According to DFT-PBE, a neutral vacant Ge site (VGe) in trigonal C₂GePb₃ [P3m1] (24-atom supercell) has an average nearest-neighbor outward relaxation at the defect site of -0.345 Å and a maximum host-atom displacement Δr_max of 0.711 Å.
According to DFT-PBEsol, a (11-20) film of BeZrB (about 8 Å thick (on the ordered crystal's own axes), with Ti for the outermost Be) has an average DOS within approximately ±0.2 eV of the Fermi level of 0.722 states/eV per atom.
According to PET-OMat-S (machine-learned potential), the (010) surface of orthorhombic AlGeY [Cmcm] (15.5 Å thin film) has a γ_surf of 1.16 J/m^2.
According to DFT-PBE, a thin (001)-oriented layer of manganous oxide (thickness t ≈ 11 Å) (remark: not the ground state) has a magnetization M of 2.43 Bohr magnetons per atom.
At the DFT-PBE level, Y at the Hf position (YHf) in tetragonal HfPd₂ [I4/mmm] (biaxial ε∥ = +2.4% on (001), 20% Y) shows an average DOS within approximately ±0.4 eV of the Fermi level of 0.600 states/eV per atom.
According to DFT-r2SCAN, tetragonal ordered Hf₀.₅Ti₀.₅N [P4/mmm] has an average DOS within approximately ±0.4 eV of the Fermi level of 0.399 states/eV per atom.
According to PBE+D3(BJ), InAl2 [P-3m1] has an average DOS within approximately ±0.2 eV of the Fermi level of 0.438 states/eV per atom.
At the DFT-PBE level, the (010) surface of CoPt2Al2 [Imm2] (3.7 Å film) shows a γ_surf of 1.58 J/m^2.
According to MACE-MPA-0 (machine-learned potential), the (010) surface of orthorhombic BiF₂N₂V [Cmmm] (7.5 Å thin film) has a γ_surf of -0.03 J/m^2.
According to PET-OMat-S (machine-learned potential), the (110) surface of cubic lead monotelluride [Fm-3m] (4.5 Å thin film) has a γ_surf of 0.15 J/m^2.
According to DFT-r2SCAN, Ir4In5Ga3 [P-43m] has an average DOS within approximately ±0.4 eV of the Fermi level of 0.456 states/eV per atom.
In the lab, MoSSe (P3m1) shows a band gap of 1.96 eV (film, 1 layer, 13 K, scanning tunnelling spectroscopy). According to HSE06@PBE, monoclinic MoSSe [Cm] has a calculated bandgap energy of 1.19 eV.